Compound; Space group; System; Functional; Calculated direct band gap [eV]; expt.
NaLiTa2S6; R3; -; HSE06@PBE; 1.934; -
ordered Al0.5Ga0.5As; P3m1, trigonal; -; GW (G0W0 from PBE); 1.519; -
Al4Se3S; P3m1; -; PBE0@PBE; 3.691; -
CsCl-type rubidium bromide; Pm-3m, cubic; +2.25% [110] uniaxial strain; PW91; 4.304; unstrained RbBr (Fm-3m): optical gap = 6.6 eV (lowest absorption peak)
gallium aluminum nitride Ga2AlN3; Cc, monoclinic; -; PBE0@PBE; 4.242; Ga2AlN3 (alloy, P63mc): band gap = 4.09 eV (film, photoluminescence peak)
Bi2O2S (bismuth oxysulfide); I4/mmm, tetragonal; -; HSE06@PBE; 2.303; -
Cd3SeTe2; P3m1, trigonal; -; HSE; 1.294; -
YTaO4 (yttrium tantalate); P2_1/c, monoclinic; -; AM05; 3.825; YTaO4 (C2/c): band gap = 5.0 eV (transmittance)
PbSiC2; P3m1; on the lattice of SnSiC2; HSE06@PBE; 2.013; -
Li4GeCO6; C2; at 4 GPa; HSE06@PBE; 6.607; -
GeSi2O6; C2, monoclinic; under biaxial strain of +1% in the (001) plane; mBJ; 7.495; -
YAlO3 (yttrium orthoaluminate); R-3c, rhombohedral; -; DFT-LDA; 5.113; -